Computed values

When BaRhIrAl2 [I-4m2, #119] is calculated with PET-OMat-S (machine-learned potential), the atomic volume is 22 Å^3/atom.

We ran optB88-vdW on chalcopyrite CuGaTe2 [I-42d] (-0.75% uniaxial strain along [001]) and found that its atomic volume is 29 Å^3/atom.

We ran r²SCAN on MgZn3Se3Te [P3m1, #156] and found that its atomic volume is 25 Å^3/atom.

When CsKAg2ZrS4 [P2] (+2.4% biaxial strain in the (010) plane) is calculated with r2SCAN+D3(BJ)-ATM, the atomic volume is 29 Å^3/atom.

When BaCaAg4Sn4 [Cmmm, #65] is calculated with MACE-MPA-0 (machine-learned potential), the atomic volume is 26 Å^3/atom.

When Li2TlAlSe4 [I-4, #82] (under biaxial strain of -2% in the (001) plane) is calculated with GGA-PBEsol, the atomic volume is 24 Å^3/atom.

When MgLa2Y [P4mm, #99] is calculated with MACE-MPA-0 (machine-learned potential), the atomic volume is 33 Å^3/atom.

Measurements on unstrained BaBiO3 (R-3) find a volume of 16.52 Å³/atom (diffraction). We ran HSE on rhombohedral BaBiO3 [R-3, #148] (under biaxial strain of +0.75% in the (11-20) plane) and found that its atomic volume is 16 Å^3/atom.

When TiAu4 [I4/m, #87] is calculated with r²SCAN, the atomic volume is 17 Å^3/atom.

When SrZrO3 (Pnma) is measured, the volume is 13.79 Å³/atom (diffraction). We ran r2SCAN+rVV10 on SrZrO3 [Imma, #74] and found that its atomic volume is 14 Å^3/atom.

When Ag2CdVTe4 [I-42m, #121] is calculated with HSE, the atomic volume is 32 Å^3/atom.

We ran rev-vdW-DF2 on FrK3I4 [Cmmm] and found that its atomic volume is 48 Å^3/atom.

We ran PBEsol+D3(BJ)-ATM on NaTaF6 [Fm-3m, #225] and found that its atomic volume is 18 Å^3/atom.

We ran HSE06+D3(BJ) on Ti2Sn3S4Se6 [P3m1] and found that its atomic volume is 22 Å^3/atom.

When Sc2RuAg2 [I4/mmm, #139] is calculated with PET-OMat-S (machine-learned potential), the atomic volume is 18 Å^3/atom.

When Cs4AgAuPAs [Cm, #8] is calculated with r²SCAN, the atomic volume is 36 Å^3/atom.

When BaLa2SnO6 [R3] is calculated with r²SCAN, the atomic volume is 17 Å^3/atom.

Measurements on unstrained VPd3 (I4/mmm) find a volume of 14.34 Å³/atom (diffraction). When L12 VPd3 (+0.75% strain applied along the [111] axis) is calculated with HSE (remark: not the ground state; doubtful), the atomic volume is 15 Å^3/atom.

We ran r²SCAN on LaLuNb2O8 [Cm, #8] (under biaxial strain of +1% in the (001) plane) and found that its atomic volume is 14 Å^3/atom.

We ran DFT-LDA on VTaC2 [R-3m, #166] and found that its atomic volume is 10 Å^3/atom.

We ran PET-OMat-S (machine-learned potential) on Ni2InSn [P6_3/mmc, #194] and found that its atomic volume is 16 Å^3/atom.

When Cd2HgSeS2 [Imm2, #44] is calculated with HSE, the atomic volume is 27 Å^3/atom.

When zinc-blende SiGe [F-43m, #216] is calculated with WC, the atomic volume is 21 Å^3/atom.

When Zr2VB4 [Immm, #71] (under biaxial strain of -1.2% in the (001) plane) is calculated with GGA-PBEsol, the atomic volume is 11 Å^3/atom.